First-principles data

STeY2 in R3m, no. 160, point defect P_Te, on 1 of 13 sublattice sites
functional: OFR2
remark: doubtful: the average over energy may be far from the value at the Fermi level itself, and can even change the other way
DOS within ~0.4 eV of EF: 0.244 states/eV per atom

Ni3Pt5Si8 in Pm, no. 6, point defect Ru_Ni (site 1 of 3), on 1 of 6 sublattice sites
functional: r2SCAN
DOS within ~0.4 eV of EF: 0.229 states/eV per atom

chalcopyrite AlAs2Ga in I-42d, no. 122, (110) surface, 10.0 Å thick film
functional: WC
ionization potential (IP): 5.15 eV

CuNi3 in P4/mmm, no. 123, (110) surface, 7.0 Å thick film
functional: r2SCAN+rVV10
DOS within ~0.2 eV of EF: 1.129 states/eV per atom
spin polarization near the Fermi level: -73.93 %
max. atomic spin moment ms: 0.874 μB

InGa2Al2N5 in I4mm, (110) surface, 6.4 Å film
functional: HSE06
γ_surf: 0.85 J m⁻²

TiMnFe2Ir2Al2 in P-4m2
functional: r2SCAN
remark: doubtful
DOS within ~0.4 eV of EF: 0.515 states/eV per atom
spin polarization near the Fermi level: -29.31 %
max. atomic spin moment ms: 3.609 μB

INU in P4/nmm, no. 129, sheet, 1L
functional: r2SCAN+D3(BJ)
energy of cleavage: 0.31 J m⁻²

S4Sb6Se2Te3, neutral point defect V_Sb (site 5 of 6) in a sheet, 30-site supercell
functional: PBEsol
remark: doubtful
electron work function: 4.58 eV

AlAs2B3P2 in P3m1, no. 156, (11-20) surface, 6.7 Å thick film
functional: r2SCAN
average nearest-neighbor distance: 2.005 angstrom
slab thickness d between the centres of the outermost atoms: 6.448 angstrom
separation of the closest pair of atoms: 1.857 angstrom

CaLa3Se4 in Pm-3m, no. 221
functional: r2SCAN
lattice parameter a: 6.077 angstrom

Ba4CdO4S4Zn3 in Cm, no. 8
functional: SevenNet-0+D3(BJ) (machine-learned potential)
B0: 58 GPa

cobalt arsenic sulfide in P213, no. 198, point defect P_S, with 12.5% phosphorus
functional: r2SCAN
lattice parameter a: 5.558 angstrom
average distance from the dopant site to its 4 nearest neighbors: 2.275 angstrom
ΔV_atom/V_atom: 0.043 %

Bi3OSe3 in P63/m, no. 176, (0001) surface, 12.1 Å thick film
functional: r2SCAN
γ_surf: 0.20 J m⁻²

D019 Ni3Sn, (10-10) surface, 9.1 Å thick film
functional: PBEsol
DOS within ~0.2 eV of EF: 1.055 states/eV per atom

zirconium(IV) sulfide in R-3m, no. 166, sheet, 3-layer
functional: MS2
ionization potential (IP): 6.71 eV
measured: ZrS2 (P-3m1): ionisation energy 6.9 eV (single crystal, (001) face, photoemission threshold)

Ba4Ca2PbS2Se6Sr in P1, no. 1
functional: PBEsol
heat of formation: -1.87 eV atom⁻¹

Al5CuIr4 in P4/mmm, no. 123, point defect Au_Cu, on 1 of 4 sublattice sites
functional: r2SCAN
DOS within ~0.4 eV of EF: 0.223 states/eV per atom

Ni in Fm-3m, W substituting for Ni, 1 in 27
functional: HSE06
remark: doubtful
DOS within ~0.4 eV of EF: 0.398 states/eV per atom
M_tot per cell: 17.88 μB

NaRhSe2 in R-3m, no. 166, (11-20) surface, 7.6 Å thick film
functional: LDA
electron affinity χ: 4.46 eV

Si4W3 in I4/mmm, no. 139, point defect Zn_Si (10-fold site), with 5% zinc
functional: rev-vdW-DF2
DOS within ~0.4 eV of EF: 0.259 states/eV per atom

AlGa8Ni6 in R-3, no. 148, (10-11) surface, 11.1 Å thick film
functional: PBEsol
electron work function: 4.62 eV

barium yttrium niobate in Fm-3m, no. 225, (110) surface, 11.9 Å thick film
functional: PBEsol
calculated energy band gap: 2.60 eV
measured: bulk Ba2YNbO6 (Fm-3m): band gap 3.8 eV (powder, diffuse reflectance)

FeRhCu2 in I-4m2, (100) surface, 7.3 Å film
functional: HSEsol
calculated energy band gap: 0.00 eV

ilmenite nickel titanium oxide, point defect Nb_Ti, on 1 of 8 sublattice sites
functional: r2SCAN
remark: not the ground state
M_tot per cell: 15 μB
max. atomic spin moment ms: 1.637 μB